| formula | symmetry | case | method | remark | result | lab value |
|---|---|---|---|---|---|---|
| GeS$_{2}$Se$_{2}$Sn | - | two-dimensional (2D) nanosheet, in-plane ε$_{xx}$ = ε$_{yy}$ = -1.2% | GGA-PBEsol | - | min. optical phonon freq. at Γ (imag. as negative) 76.23 cm⁻¹ | - |
| ordered Sn$_{0.5}$Si$_{0.5}$Se$_{2}$ | Cmmm | same cell size and shape as SnGeSe$_{4}$ | GGA-PBE | - | N(E) within ~0.2 eV of E$_{F}$ 0.379 states/eV per atom | - |
| Sr2HfTiO6 | Amm2 | - | r²SCAN | doubtful: it includes the strain energy of another functional's geometry | E$_{form}$ -3.6 eV/atom | - |
| C$_{3}$Ge$_{5}$ | Pmm2 | - | LAK | doubtful: it includes the strain energy of another functional's geometry | E$_{form}$ 0.6 eV/atom | - |
| CrTe$_{3}$Zn$_{2}$ | Imm2 | - | GGA-PBE | - | calculated electronic band gap 0.0 eV | - |
| Ga2AlAs3 | P3m1 | - | GGA-PBEsol | - | calculated density 4.755 g/cm^3; mean NN distance 2.453 Å; cell length a 4.009 Å; unit cell dimension c 9.813 Å; average distance from the As site to its 4 nearest neighbors 2.455 Å | - |
| FeMnNi$_{2}$ | Pmmm | - | LAK | - | calculated electronic band gap 0.0 eV | - |
| rock-salt HfN | Fm-3m | - | GGA-PBE | - | C44 119.0 GPa; Poisson's ratio ν$_{H}$ in the Hill approximation 0.256; v$_{L}$ (polycrystal) 5.908 km s⁻¹; transverse acoustic velocity v$_{T}$ in polycrystalline form 3.384 km s⁻¹; Debye temperature Θ$_{D}$ from the average sound velocity 492.6 K | C44 150 GPa (295 K, neutron scattering), Poisson's ratio 0.28 (sound velocity), Debye temperature 291 K (NaCl type, 298 K, diffraction, X-ray Debye-Waller factors) |
| CdCoO$_{3}$ | P4/mmm | initial space group P4/mmm | GGA-PBE | - | net magnetic moment μ 0.5 μ_B/atom | - |
| HfSe$_{4}$Sn | - | two-dimensional (2D) nanosheet, same cell size and shape as HfSnS$_{4}$ | GGA-PBE | - | mean NN distance 2.677 Å; thickness between the outermost atoms 3.301 Å; average distance from the Se site to its 3 nearest neighbors 2.694 Å | - |
| LaMgTl | P$\bar{6}$2m | +1.6% axial strain in the [11$\bar{2}$0] direction | GGA-PBEsol | doubtful | N(E) within ~0.2 eV of E$_{F}$ 0.276 states/eV per atom | - |
| Ir2TlSi2 | P-3m1 | - | GGA-PBEsol | - | min. optical phonon freq. at Γ (imag. as negative) -55.92 cm⁻¹ | - |
| KLiTaNbO6 | C2 | on the lattice of LiAgTaNbO6 | WC | - | calculated lowest direct bandgap 3.875 eV | - |
| S$_{4}$Tl$_{2}$ZnZr | C2/m | (001) in-plane biaxial strain of +3% | GGA-PBE | - | calculated lowest direct bandgap 1.127 eV | - |
| CN$_{2}$NbRu$_{2}$ | Pm | - | GGA-PBEsol | - | N(E) within ~0.2 eV of E$_{F}$ 0.697 states/eV per atom | - |
| ordered AlP$_{0.25}$As$_{0.75}$ | Pmm2 | - | GFN1-xTB (tight binding) | - | min. optical phonon freq. at Γ (imag. as negative) 57.37 cm⁻¹ | - |
| InLu$_{3}$S$_{4}$ | Pm$\bar{3}$m | - | GGA-PBE | - | calculated density 7.631 g/cm^3; mean NN distance 2.754 Å; cell length a 5.508 Å; average distance from the In site to its 6 nearest neighbors 2.754 Å | - |
| Al$_{4}$N$_{3}$P | Cm | - | HSE03 | - | calculated lowest direct bandgap 1.121 eV | - |
| GaI$_{3}$O$_{9}$ | P6$_{3}$ | (0001) in-plane biaxial strain of +3.6% | GGA-PBE | - | cell length a 9.548 Å; unit cell dimension c 5.257 Å; calculated density 4.756 g/cm^3; mean NN distance 1.850 Å; shortest Ga–X distance (X in the first shell) 2.019 Å; longest center-to-vertex distance in the Ga coordination polyhedron 2.035 Å | unstrained GaI3O9 (P63): a = 9.092, c = 5.286 Å (290 K, diffraction) |
| CuAlO$_{2}$ (copper aluminum dioxide) | P3m1 | - | GGA-PBEsol | - | average volume per atom 11 Å^3/atom | CuAlO2 (R-3m): volume 10.04 Å³/atom (diffraction) |
| C$_{5}$Ta$_{4}$Zr | R$\bar{3}$m | +2.4% axial strain in the [0001] direction | PET-MAD-S 1.6 (machine-learned potential) | - | average volume per atom 12 Å^3/atom | - |
| Al$_{2}$In | I4/mmm | - | GGA-PBE | - | min. optical phonon freq. at Γ (imag. as negative) 46.80 cm⁻¹ | - |
| Pb$_{2}$S$_{6}$TiV | Pmm2 | - | r²SCAN | doubtful: so small a gap may close between the k-points | calculated electronic band gap 0.1 eV | - |
| LaYO$_{3}$ (lanthanum yttriate) | P3m1 | - | PW91 | doubtful: it includes the strain energy of another functional's geometry | E$_{form}$ -3.5 eV/atom | - |